Cs₂W₃O₁₂Te (P6₃) / revPBE+D3 / static relative permittivity: 21
half-Heusler NiMnSb / rVV10 / ΔEf: -0.1 eV/atom
Au₃Y (Pmmn) / SCAN / lattice constant a: 5.012 Å / lattice parameter b: 6.120 Å / lattice constant c: 5.065 Å
Ni₃TeO₆ (R3) / hybrid DFT (HSE06) / spin contribution to the Ni magnetic moment: 1.71 μ_B [experiment: ordered moment 1.93 μB (for Ni, taken as equal on the three Ni sites, at 1.5 K, by neutron diffraction, on a powder)]
chernovite-(Y) (YAsO₄), on the r2SCAN structure / G₀W₀@r2SCAN, plus r2SCAN's shift by spin-orbit coupling / computed bandgap: 7.2 eV
perovskite MnTbO₃ / r2SCAN+rVV10 / atomic volume: 11 Å³/atom [experiment: volume 11.49 Å³/atom (diffraction)]
PtTe (R-3m) / r2SCAN+D4 / longitudinal wave velocity vl: 2.97 km/s / vT: 1.55 km/s / θ_Debye: 176 K
tetragonal VNdO₄ / HSEsol (remark: the highest of several in any direction) / LO phonon frequency at Γ: 994 1/cm
monazite-(Nd) (NdPO₄) / revPBE / incompressibility: 99 GPa [experiment: bulk modulus 127 GPa (polycrystal)]
orthorhombic YF₃ / RPBE / ΔEf: -4.0 eV/atom [experiment: formation enthalpy -410.7 kcal/mol (orthorhombic, 298 K)]
B2 TiCo (Pm-3m) / PBE+D3 / incompressibility: 178 GPa [experiment: bulk modulus 154 GPa]
Rb₃Ti₃O₂₀P₅ (Pca2₁) / PBE0 / ΔEf: -2.7 eV/atom
CrSc₃O₆ (R-3) / vdW-DF2 / spin contribution to the Cr magnetic moment: 2.42 μ_B
Zr3Al (Pm-3m) / DFT (PBEsol) / ΔEf: -0.3 eV/atom
CrB-type YSi (Cmcm) / hybrid DFT (HSE06) / lattice constant a: 4.277 Å / lattice parameter b: 10.545 Å / lattice constant c: 3.818 Å [experiment: a = 4.26, b = 10.53, c = 3.83 Å (orthorhombic Cmcm, 300 K, powder XRD, on the paper's own axes)]
KSbSe₂ (P-1), on the r2SCAN+rVV10 structure / HLE17 / computed bandgap: 1.9 eV